cubic PtNi3Sc4Sb4 (space group P-43m, No. 215) by r²SCAN50 -> theoretical energy gap 1.25 eV
tetragonal vanadium diantimonide (space group I4/mcm, No. 140), -3% biaxial strain parallel to (110), zero out-of-plane strain by DFT (LDA) -> theoretical energy gap 0.00 eV
tetragonal Pt2Ge (space group I4/mmm, No. 139) by BEEF-vdW -> theoretical energy gap 0.00 eV
MnCdSe2 (space group R-3m), on the lattice of MnHgSe2 by DFT (LDA) -> theoretical energy gap 0.00 eV
MgCa2F6 (space group P-31m), -3% uniaxial strain along [0001] by DFT-HSE06 -> theoretical energy gap 8.97 eV
monoclinic ordered Mg0.6Zn0.4S0.6Se0.4 (space group Cm, No. 8) by DFT-HSE06 -> theoretical energy gap 3.37 eV
Tl3Ga3SeS2Te3 (space group P1) by HSE06+D3(BJ) -> theoretical energy gap 0.74 eV
tetragonal CeNI (space group P4/nmm, No. 129) by rVV10 -> theoretical energy gap 1.10 eV
MoPtTe4 (space group P-3m1) by DFT-HSE06 -> theoretical energy gap 0.00 eV
delafossite LaCuO2 (space group R-3m), +3% uniaxial strain along [11-20], other dimensions held by DFT (LDA) -> theoretical energy gap 2.25 eV
zincblende mercuric sulfide, +0.5% axial strain in the [001] direction by HSEsol -> theoretical energy gap 0.33 eV [expt.: HgS (F-43m): optical gap = 0.54 eV (film, absorption edge from transmission and reflection)]
LiNbOsPb (space group F-43m) by DFT-PBEsol -> theoretical energy gap 0.37 eV